Calculated properties

At the hybrid DFT (HSE06) level, Mg2 Pt3 Si1 (R-3m) shows a theoretical band-gap energy of 0.00 eV.
At the DFT (PBEsol) level, F5 K2 Sc1 (P4/mmm) shows a volume of 18.7 Å3/atom.
At the hybrid DFT (HSE06) level, VPt2 (I4/mmm) (remark: without LO-TO splitting) shows a highest-frequency Γ mode without LO–TO splitting of 196 cm-1.
At the hybrid DFT (HSE06) level, CaScGa (P4/nmm) shows a wavenumber of the lowest-lying optical phonon at the Brillouin zone centre (negative if imaginary) of 96.25 cm-1.
According to r²SCAN+D3(BJ)-ATM, Al5 C3 N1 (P63mc) ((10-10) biaxial strain, ε = -3%) has a theoretical band-gap energy of 0.67 eV. In the lab, unstrained Al5 C3 N1 (alloy, P63/mmc) shows a band gap of 2.2 eV.
At the DFT (r2SCAN) level, Gd1 K1 Te2 (R-3m) (uniaxial ε_[0001] = +1.6%, ε_⊥ = 0) (remark: without LO-TO splitting) shows a highest-frequency Γ mode without LO–TO splitting of 147 cm-1.
According to PET-MAD-S 1.6 (machine-learned potential), Li1 Te2 Y1 (P4/mmm) has a compression modulus of 45 GPa.
According to DFT (PBEsol), CsKS (F-43m) (remark: doubtful) has a directional harmonic mean hole mass ⟨1/m_h*⟩⁻¹ of 2.155 m₀.
At the DFT-LDA level, Al3 As2 Ga1 Ge1 Se1 (Cm) (remark: doubtful) shows a directional harmonic mean hole mass ⟨1/m_h*⟩⁻¹ of 0.260 m₀.
At the DFT (r2SCAN) level, Pt5 Ta1 (Cmmm) shows a volume of 15.5 Å3/atom.
At the DFT (r2SCAN) level, Ag1 Cu3 Sn2 Y4 (Cm) (remark: doubtful: the cell and its end members may not have kept one structure) shows a ΔE_mix vs. Cmmm Y2Cu2Sn and Cmmm Y2Ag2Sn of 11.60 meV per atom.
According to DFT (PBEsol), Ge2 O8 Ta1 Y1 (I-4m2) (remark: without LO-TO splitting) has a highest-frequency Γ mode without LO–TO splitting of 883 cm-1.
At the DFT (PBEsol) level, Ru1 Ta1 V1 W1 (F-43m) shows a volume of 14.9 Å3/atom.
According to DFT (PBEsol), Ag2 Mg1 Se4 Sn1 (P-42m) (remark: without LO-TO splitting) has a highest-frequency Γ mode without LO–TO splitting of 281 cm-1.
According to DFT (PBEsol), Cd3 Hg3 S4 Se2 (P3m1) has an enthalpy of formation of -0.41 eV atom⁻¹.
At the MACE-MPA-0 (machine-learned potential) level, Bi6 Cd4 O13 (Amm2) shows a volume of 16.4 Å3/atom.
At the HISS level, Cd1 I6 Sn2 (C2/m) shows a theoretical band-gap energy of 2.45 eV.
According to DFT (PBEsol), CsCN (Pmmn) has a maximum phonon frequency at Γ (simulation cell) of 2087 cm-1.
At the rVV10 level, Pb2P2Te5 (P-3m1) (remark: without LO-TO splitting) shows a highest-frequency Γ mode without LO–TO splitting of 227 cm-1.
According to PET-OMat-S (machine-learned potential), B2 V1 W1 (Amm2) (pressure: 10 GPa) (remark: without LO-TO splitting) has a highest-frequency Γ mode without LO–TO splitting of 740 cm-1.
According to hybrid DFT (HSE06), Mg1 Na2 Se4 Zr1 (P2/m) ((010) biaxial strain, ε = +0.5%) has a theoretical min. direct gap of 1.482 eV.
At the DFT (PBEsol) level, MoSi (P4/nmm) shows an intrinsic resistivity at 300 K of 17.2 μΩ cm.
At the PET-OMAD-S+D3(BJ) (machine-learned potential) level, cinnabar (HgS) (P3221) shows a volume of 21.5 Å3/atom. As measured, it has a volume of 23.55 Å³/atom (diffraction).
According to DFT (r2SCAN), ordered Sc0.5Al0.5N (P-4m2) ((001) biaxial strain, ε = -2%) has a wavenumber of the lowest-lying optical phonon at the Brillouin zone centre (negative if imaginary) of 266.4 cm-1, an average lattice thermal conductivity at room temperature of 95.43 W/(m·K), a phonon thermal conductivity perpendicular to the c-axis at room temperature of 112.0 W/(m·K), a c-axis phonon thermal conductivity κ_ph at room temperature of 62.35 W/(m·K) and a κ_l,avg (300 K, no isotope scattering) of 95.50 W/(m·K).